Calculated properties

| compound | space group | case | experiment | functional | computed electronic band gap [eV] |
|---|---|---|---|---|---|
| Hf₄AuGeC₂ | No. 187 | - | - | HSE06 | 0.0 |
| TaNi6Cd | P4/mmm | - | - | LDA | 0.0 |
| ordered Cd₀.₅Zn₀.₅Se | No. 186 | on the lattice of HgZnSe2 | unstrained Cd0.5Zn0.5Se (alloy, F-43m): band gap = 2.1 eV (experimental value quoted from Adachi's 2009 compilation) | WC | 0.5 |
| MgCu₂SiS₄ | No. 121 | - | MgCu2SiS4 (Pmn21): band gap = 3.2 eV (powder, UV/Vis/NIR diffuse reflectance) | HSE06 | 3.0 |
| BaBiO₂I | No. 107 | +4.5% shear strain between [100] and [001] | - | r2SCAN-L | 2.1 |
| zirconium nickel silicide (Zr₄NiSi) | No. 97 | - | - | r2SCAN | 0.0 |
| PdSnTe4 | C2/m | on the lattice of PdSnSe4 | - | rVV10 | 0.0 |
| chromium gallium sulfide (CrGa₂S₄) | No. 164 | -0.75% biaxial strain in the (0001) plane | - | HSE06 | 0.0 |
| RuNO₂F₆ | No. 65 | at 6 GPa | - | HSE06+D3(BJ) | 3.5 |
| FePt₂Ni intermetallic | No. 123 | - | - | HSE06 | 0.0 |
| MoNi | P21/m | - | - | HSE06 | 0.0 |
| open-framework Si (Si24) | No. 63 | -1% biaxial strain in the (010) plane | unstrained Si (Cmcm): band gap = 1.29 eV (powder, optical absorption edge) | HSE06 | 1.0 |